Computed values

| Compound | Space group | Case | Functional | Remark | net spin moment [μB/atom] | expt. |
|---|---|---|---|---|---|---|
| orthorhombic FeCoNi2 | Pmmm | - | PBEsol | not the ground state | 0.00 | - |
| orthorhombic LiFeSnO4 | Imma | - | r2SCAN | - | 0.00 | - |
| trigonal Ba3NiTa2O9 | P-3m1 | - | WC | - | 0.13 | - |
| cubic MgMn2Se4 | Fd-3m | collinear AFM, moments changing sign from one (001) plane to the next | PBE | - | 0.00 | - |
| L12 Ni3Fe | Pm-3m | biaxial ε_∥ = +3%, (001) plane | LAK | - | 1.40 | unstrained Ni3Fe (Pm-3m): saturation moment per atom = 1.183 μB (magnetic induction) |
| tetragonal Be3MnCoZn3 | P-4m2 | - | r2SCAN | - | 0.44 | - |
| Fe13Co3 | P4/mmm | - | PW91 | - | 2.29 | - |
| monoclinic Ru3MnO8 | C2/m | biaxial ε_∥ = +1.5%, (001) plane | PBE | - | 0.15 | - |
| cubic Sr2OsGeO6 | Fm-3m | - | PBE | - | 0.20 | - |
| cubic Ru2CoNi | Fm-3m | at a pressure of 6 GPa | PBEsol | - | 0.45 | - |
| NaMn2BiO4 | P4/nmm | - | PBE+U | - | 0.00 | - |
| CrSb2 | Fdd2 | - | r2SCAN | - | 0.00 | CrSb2 (I4/mcm): saturation moment per atom = 0.4 μB (saturation moment) |
| Mo4AlS8 | F-43m | - | r2SCAN | - | 0.08 | - |
| tetragonal Ni3AuO4 | P4_2mc | - | PBE+U | - | 0.00 | - |
| orthorhombic Rb2VPAs | Immm | at a pressure of 1.5 GPa | LDA | - | 0.41 | - |
| orthorhombic VOS | Cmmm | at a pressure of 8 GPa | r2SCAN | - | 0.33 | - |
| orthorhombic MgVPBr | Pmm2 | - | PBEsol | - | 0.75 | - |
| rhombohedral Bi2FeAlO6 | R3 | biaxial ε_∥ = +3%, (0001) plane | LDA | not the ground state | 0.50 | - |
| Ag2MnSnS4 | I-42m | +1% biaxial strain in the (001) plane | revPBE | - | 0.62 | - |
| orthorhombic Li2CoCl4 | Cmmm | - | PBEsol | - | 0.43 | saturation moment per atom = 0.34 μB (powder, in a saturating field, 2.5 K, SQUID magnetisation at 70 kOe) |
| trigonal V10BC9 | P3m1 | - | PBE | - | 0.00 | - |
| orthorhombic Tl2Fe2Ge2O7 | Ama2 | - | r2SCAN | - | 0.00 | - |
| orthorhombic Co4Ni3Cu | Pmmm | - | AM05 | - | 1.04 | - |
| AuMn | Pm-3m | on the lattice of VMn | PBEsol | - | 1.57 | - |
| TaReSe3Te | P3m1 | at 6 GPa | SCAN | - | 0.01 | - |
| monoclinic NaVPO5 | C2/c | FM ordering | PBEsol | - | 0.12 | - |
| orthorhombic MnFe2Pt | Pmm2 | -3% axial strain in the [010] direction | LDA | - | 2.20 | - |
| tetragonal Sr2HfMnO6 | P4/mmm | biaxial ε_∥ = -1.2%, (001) plane | PBEsol | not the ground state | 0.30 | - |
| Cd4Mn2S3Se3 | P3m1 | on the lattice of Cd4Zn2S3Se3 | PBE | - | 0.83 | - |
| AuCrF4 | P21/m | - | PBE+U | - | 0.50 | - |
| orthorhombic MnCoNi2 | Pmmm | biaxial ε_∥ = -0.8%, (001) plane | PW91 | not the ground state | 1.35 | - |
| orthorhombic CsMnO2 | Cmce | - | PBE+U | - | 1.00 | - |